beta-O (space group R-3m), -2% biaxial strain in the (0001) plane | r2SCAN+D3(BJ) | net magnetization 1.00 μ_B/atom
Cu₂MnHfS₄ (space group Fmm2) | AM05 | net magnetization 0.00 μ_B/atom
Zr4CrN5 (space group R-3m), +3.6% uniaxial strain along [0001] | WC | net magnetization 0.22 μ_B/atom
CrPt (space group P4/mmm), uniaxial strain ∥ [001]: -1% | r2SCAN | net magnetization 0.00 μ_B/atom
Co₄PdCu (space group P-6), +1.6% strain along [11-20], no Poisson relaxation | r2SCAN | net magnetization 1.29 μ_B/atom
URh2Sn2 (space group I4/mmm) | PBEsol (remark: not the ground state) | net magnetization 0.00 μ_B/atom
FeAu₅ (space group Cmmm) | PBEsol (remark: not the ground state) | net magnetization 0.52 μ_B/atom
Hf2Ir2Co2InSn (space group P-4m2) | r2SCAN | net magnetization 0.41 μ_B/atom
Mn₄Co₈SnPb₃ (space group Pm-3m), uniaxial strain ∥ [001]: -0.8% | r2SCAN | net magnetization 1.34 μ_B/atom
PbTi₂HfO₆ (space group Fm-3m), 8 GPa | r2SCAN (remark: doubtful) | net magnetization 0.16 μ_B/atom
CaMnAl₆ (space group P4/mmm) | PBEsol | net magnetization 0.30 μ_B/atom
Ti₂FeN (space group R-3m) | LDA | net magnetization 0.04 μ_B/atom
FeCoAl₂ (space group P4/mmm), ordered, space group P4/mmm, 33% unlike pairs | r2SCAN+rVV10 (remark: doubtful) | net magnetization 0.17 μ_B/atom
FeCoPdNi (space group P2/m), (001)-plane biaxial strain: -0.5% | LAK | net magnetization 1.47 μ_B/atom; vs expt.: unstrained Fe0.25Co0.25Ni0.25Pd0.25 (alloy, Fm-3m): saturation moment per atom = 1.478 μB (magnetization isotherm at 50 K)
Y₂Rh₂Co (space group Immm), 15 GPa | AM05 | net magnetization 0.18 μ_B/atom
TlVS₂O₈ (space group C2/m) | HSE06 | net magnetization 0.17 μ_B/atom
L12 AlCo₃, 120-degree spin ordering | PBEsol | net magnetization 0.00 μ_B/atom
CoNiAl₄O₈ (space group F-43m) | revTPSS (remark: not the ground state) | net magnetization 0.36 μ_B/atom
Sb₄MnSe₈ (space group R-3m) | PBEsol+SOC | net magnetization 0.29 μ_B/atom
NiTa2Br12 (space group P-1) | PBEsol | net magnetization 0.13 μ_B/atom
Mn23Si6 (space group Fm-3m), at 1.5 GPa | PBEsol | net magnetization 0.68 μ_B/atom
VPbO₂ (space group R-3m) | BLYP | net magnetization 0.45 μ_B/atom
TaWIr₃Co₃ (space group Amm2), 5 GPa | PBEsol | net magnetization 0.02 μ_B/atom
TiMnCo₆ (space group P4/mmm) | v2-sregTM | net magnetization 0.75 μ_B/atom
MnFe5Ga6 (space group Immm) | HSE03 (remark: not the ground state) | net magnetization 1.32 μ_B/atom
Sr₂CaRuO₆ (space group I4/m) | r2SCAN | net magnetization 0.20 μ_B/atom
RbNaIrF₆ (space group P312) | LDA | net magnetization 0.11 μ_B/atom
Mn5FePt2Ni8 (space group P-1), -3% biaxial strain in the (001) plane | LDA (remark: doubtful) | net magnetization 0.71 μ_B/atom
zeta-Mn2N (space group Pbcn) | HSE03 (remark: doubtful: it relaxed to a cell whose proportions differ from the given one's by over 8%) | net magnetization 3.00 μ_B/atom
W₂FeB₂ (space group P4/mbm), uniaxial strain ∥ [001]: +1.5% | LDA | net magnetization 0.28 μ_B/atom
MnNi₂ (space group C2/m), +2.25% strain along [010], no Poisson relaxation | r2SCAN | net magnetization 0.00 μ_B/atom
La₂CrRu₃P₄ (space group P-4m2) | LDA | net magnetization 0.25 μ_B/atom